| Compound | Space group | System | Functional | Remark | Result | experiment |
|---|---|---|---|---|---|---|
| SeTe₂ | #186 | [0001] axis strained uniaxially by +1.5% | r2SCAN+rVV10 | - | volume 30.8 Å^3/atom | - |
| AsO₈Sc₂V | #38 | - | r2SCAN | doubtful | me* 2.02 m_0 | - |
| MnTl₁₂ | #204 | - | r2SCAN | - | DOS within ~0.4 eV of EF 0.517 states/eV per atom; spin polarization near EF -9.41 %; largest on-site spin moment 4.362 μB | - |
| Cl | Fmmm | - | HSE06+D3 | - | density 1.732 g/cm^3; average nearest-neighbour interatomic distance 1.968 Å; lattice constant a 4.268 Å; b 6.848 Å; c-axis lattice parameter 9.303 Å; average distance from the Cl site to its first coordination shell 1.968 Å | Cl2 (orthorhombic, Cmce): density 2030 kg/m³ |
| GaLaO₃ | #221 | - | TPSSh | - | strong-absorption onset (α = 10 μm⁻¹) 5.081 eV; optical reflectivity at a wavelength of 589 nm 14.89 %; index of refraction n for 589 nm light 2.257; extinction coefficient at 589 nm 0.000; index of refraction n for 193 nm light 2.455; extinction coefficient at 193 nm 0.967 | - |
| CClN | Pmmn | - | SevenNet-l3i5+D3(BJ) (machine-learned potential) | doubtful: it relaxed to a cell whose proportions differ from the given one's by over 8% | volume 18.9 Å^3/atom | volume 21.63 Å³/atom (diffraction) |
| Nb₇Ru | #229 | [001] axis strained uniaxially by +3% | r2SCAN+SOC | - | volume 17.5 Å^3/atom | - |
| ZrTe | Fm-3m | - | HSE06 | - | volume 24.7 Å^3/atom | ZrTe (P-6m2): volume 23.68 Å³/atom (diffraction) |
| ordered Hf₀.₂₅Zr₀.₇₅Sb₀.₅As₀.₅ | #156 | - | PBEsol | without LO-TO splitting | highest Γ-point phonon frequency 268 cm⁻¹ | - |
| CoSSb | #14 | - | r2SCAN | - | calculated electronic band gap 0.00 eV | CoSSb (Pbca): band gap 0.62 eV (single crystal, 10 K, absorption edge in optical conductivity) |
| Sn2Cd4Se3Te3 | Cm | - | PBEsol | - | volume 31.4 Å^3/atom | - |
| Ir₄Mg₃Nb | #65 | - | PET-OMat-S (machine-learned potential) | - | volume 15.5 Å^3/atom | - |